According to PBE0, GaB2NAs2 [P3m1] (at 6 GPa) has a calculated smallest direct gap of 1.720 eV.

At the HSE06 level, In2S2Se [Immm] (on the lattice of Sc2S2Se) shows a calculated smallest direct gap of 1.563 eV.

According to PBEsol, Pb₂SnS₂Te [P3̄m1] (+2.4% axial strain in the [0001] direction) (remark: doubtful: the gap is so narrow that the bands may be crossed or inverted) has a calculated smallest direct gap of 0.181 eV.

At the LDA (VWN) level, MgZn₃S₄ [P4̄3m] ((001) biaxial strain, ε = -4.5%) shows a calculated smallest direct gap of 2.138 eV. When Zn0.75Mg0.25S (alloy, P63mc) is measured, the band gap is 3.95 eV (film, 300 K, optical transmission).